Simulation summary

| formula | space group | system | functional | remark | result | observed |
|---|---|---|---|---|---|---|
| manganese iodide | No. 12 | -1.6% strain applied along the [010] axis | PBE | - | largest local spin magnetic moment μ$_{spin}$ 4.217 μB | unstrained MnI2 (hexagonal, P-3m1): ordered moment = 4.6 μB (for Mn, neutron diffraction) |
| silver chromium disulfide | No. 160 | -4.5% equibiaxial strain in (0001) | PBEsol | - | largest local spin magnetic moment μ$_{spin}$ 2.743 μB; energy relative to the unstrained structure 29.42 meV atom⁻¹; mean biaxial stress (tension positive) -6.080 GPa | AgCrS2 (R3m): ordered moment = 2.66 μB (for Cr, at 1.5 K, by neutron diffraction, on a powder) |
| MgNiTi2O6 | R3 | +2% biaxial strain in the (0001) plane | HSE06 | - | largest local spin magnetic moment μ$_{spin}$ 1.712 μB | - |
| CuMoP2S6 | C2 | - | LDA | - | largest local spin magnetic moment μ$_{spin}$ 2.153 μB | - |
| intermetallic Mn$_{11}$IrRh$_3$ | No. 225 | - | PBE | - | largest local spin magnetic moment μ$_{spin}$ 3.420 μB | - |
| molybdenum trichloride | - | atomically thin sheet | HSE06@PBE | not the ground state | largest local spin magnetic moment μ$_{spin}$ 0.772 μB | - |
| cesium manganese nickel fluoride CsMnNiF$_6$ | No. 74 | - | r2SCAN | - | largest local spin magnetic moment μ$_{spin}$ 3.780 μB | - |
| ordered Ba$_{0.5}$Sr$_{0.5}$RuO$_3$ | No. 44 | +2% equibiaxial strain in (001) | HSE06 | - | largest local spin magnetic moment μ$_{spin}$ 1.123 μB | - |
| manganese(II) sulfate | No. 63 | - | PBEsol | - | largest local spin magnetic moment μ$_{spin}$ 4.520 μB | ordered moment = 4.8 μB (for Mn, at 4.2 K, by neutron diffraction, on a polycrystal) |
| yttrium lutetium manganese oxide Y$_2$LuMn$_3$O$_9$ | No. 185 | - | r2SCAN | - | largest local spin magnetic moment μ$_{spin}$ 3.690 μB | - |
| magnesium cobalt tantalum oxide Mg$_2$Co$_2$Ta$_2$O$_9$ | No. 165 | - | PBE+U | - | largest local spin magnetic moment μ$_{spin}$ 2.730 μB | - |
| gadolinium iridium nickel carbide Gd$_2$Ir$_5$NiC$_2$ | No. 127 | - | PBE+U | - | largest local spin magnetic moment μ$_{spin}$ 6.880 μB | - |
| cesium molybdenum fluoride CsMoF$_3$ | No. 221 | in the CsMnF$_3$ lattice | SCAN | - | largest local spin magnetic moment μ$_{spin}$ 1.603 μB | - |
| alpha-MnSe | Fm-3m | - | HSE06 | not the ground state | largest local spin magnetic moment μ$_{spin}$ 4.541 μB | - |
| barium lanthanum manganese oxide Ba$_2$La$_2$MnO$_6$ | No. 139 | -1.5% strain applied along the [110] axis | PBEsol | - | largest local spin magnetic moment μ$_{spin}$ 3.416 μB; energy relative to the unstrained structure 1.653 meV atom⁻¹; uniaxial stress (+ tensile, − compressive) -2.059 GPa | - |
| VMgPCl | No. 123 | -2.25% biaxial strain in (001), no Poisson relaxation | LDA (VWN) | - | largest local spin magnetic moment μ$_{spin}$ 2.362 μB | - |